DFT results

Ti4Co5Pt (space group #123) (+2% equibiaxial strain in (001)) was studied in GGA-PBE, where its a-axis lattice constant equals 3.087 angstrom, its c-axis length equals 14.04 angstrom, its D_calc equals 8.453 g cm⁻³, its average nearest-neighbor distance equals 2.524 angstrom, its minimum first-shell distance around Pt equals 2.670 angstrom and its longest Pt–neighbour distance in the first coordination sphere equals 3.087 angstrom.
InGaSe2 (space group #187) was studied in PBE+D3(BJ), where its a-axis lattice constant equals 3.900 angstrom, its c-axis length equals 16.25 angstrom, its D_calc equals 5.314 g cm⁻³ and its average nearest-neighbor distance equals 2.557 angstrom.
Cd4SeTe3 (space group #8) (-2.4% equibiaxial strain in (100)) was studied in r²SCAN, where its a-axis lattice constant equals 17.07 angstrom, its b-axis lattice constant equals 4.456 angstrom, its c-axis length equals 7.699 angstrom, its D_calc equals 5.793 g cm⁻³, its average nearest-neighbor distance equals 2.730 angstrom and its minimum first-shell distance around Te equals 2.782 angstrom.
HfTiTa2Nb2C6 (space group #156) (ε_[0001] = -1.2%, uniaxial) was studied in GGA-PBEsol, where its a-axis lattice constant equals 3.157 angstrom, its c-axis length equals 15.21 angstrom, its D_calc equals 10.71 g cm⁻³, its average nearest-neighbor distance equals 2.210 angstrom, its minimum first-shell distance around Nb equals 2.221 angstrom and its longest Nb–neighbour distance in the first coordination sphere equals 2.226 angstrom.
Experiment gives TaPbSe2 (P-6m2) a = 3.45, c = 9.35 Å (alpha phase, hexagonal, X-ray diffraction). Within GGA-PBE, TaPbSe2 (space group #187) is found to have an a-axis lattice constant of 3.482 angstrom, a c-axis length of 9.509 angstrom, a D_calc of 9.083 g cm⁻³, an average nearest-neighbor distance of 2.730 angstrom, a minimum first-shell distance around Se of 2.609 angstrom and a longest Se–neighbour distance in the first coordination sphere of 2.609 angstrom.
TaNbN2 (space group #25) was studied in GGA-PBEsol, where its a-axis lattice constant equals 2.863 angstrom, its b-axis lattice constant equals 2.929 angstrom, its c-axis length equals 5.070 angstrom, its D_calc equals 11.79 g cm⁻³ and its average nearest-neighbor distance equals 2.208 angstrom.
KAg2SbTe4 (space group I-42m) was studied in GGA-PBEsol, where its a-axis lattice constant equals 7.315 angstrom, its c-axis length equals 10.50 angstrom, its D_calc equals 5.243 g cm⁻³ and its average nearest-neighbor distance equals 2.843 angstrom.
Experiment gives unstrained WS2 (hexagonal, P63/mmc) a density of 7.5 g/cm³ (298 K). Experiment gives unstrained WS2 (tungstenite, P63/mmc) a = 3.154, c = 12.362 Å. Within PBE+D3(BJ), tungsten disulfide (WS2) (space group #194) (+1.2% equibiaxial strain in (0001)) is found to have an a-axis lattice constant of 3.191 angstrom, a c-axis length of 12.08 angstrom, a D_calc of 7.725 g cm⁻³, an average nearest-neighbor distance of 2.415 angstrom, a minimum first-shell distance around S of 2.415 angstrom and a longest S–neighbour distance in the first coordination sphere of 2.415 angstrom.
Within GGA-PBEsol, Pb3SnS4 (space group #123) (+2.4% equibiaxial strain in (110)) is found to have an a-axis lattice constant of 4.183 angstrom, a c-axis length of 12.04 angstrom, a D_calc of 6.847 g cm⁻³ and an ε_zz (z normal to the (110) plane) of -0.481 %.
As measured, KV3O8 (P21/m) has a = 4.974, b = 8.379, c = 7.636 Å (powder XRD, on the paper's own axes). Within PBE+U, KV3O8 (space group P21/m) is found to have an a-axis lattice constant of 5.149 angstrom, a b-axis lattice constant of 8.817 angstrom, a c-axis length of 8.035 angstrom and a β (conventional cell) of 102.0 deg.
Within GGA-PBEsol, ZrTi2N3 (space group #139) (+2% equibiaxial strain in (001)) is found to have an a-axis lattice constant of 3.140 angstrom, a c-axis length of 12.90 angstrom, a D_calc of 5.981 g cm⁻³, an average nearest-neighbor distance of 2.087 angstrom, a minimum first-shell distance around Zr of 2.201 angstrom and a longest Zr–neighbour distance in the first coordination sphere of 2.220 angstrom.
CoSnAs6O18 (space group #1) was studied in PBE+U, where its a-axis lattice constant equals 6.944 angstrom, its b-axis lattice constant equals 7.110 angstrom and its c-axis length equals 10.16 angstrom.